Crystal & Symmetry & Case & Method & Calculated band gap E$_{g}$ [eV] & expt. \\
\hline
marcasite-type ruthenium diantimonide & Pnnm, #58 & - & BEEF-vdW & 0.1 & band gap 0.29 eV (marcasite, single crystal, electrical resistivity) \\
ZrSeS & P3m1 & - & PBE+D3 & 0.4 & ZrSeS (alloy, P-3m1): band gap 1.32 eV (optical absorption) \\
2H-SnS2 & P-3m1 & on the r2SCAN+rVV10 structure & G0W0@r2SCAN, plus r2SCAN's shift by spin-orbit coupling & 2.6 & band gap 2.1 eV (n-type) \\
CsSc(SeO3)2 & Pnma & - & PBE0 & 6.7 & optical gap 5.2 eV (298 K, UV-vis diffuse reflectance) \\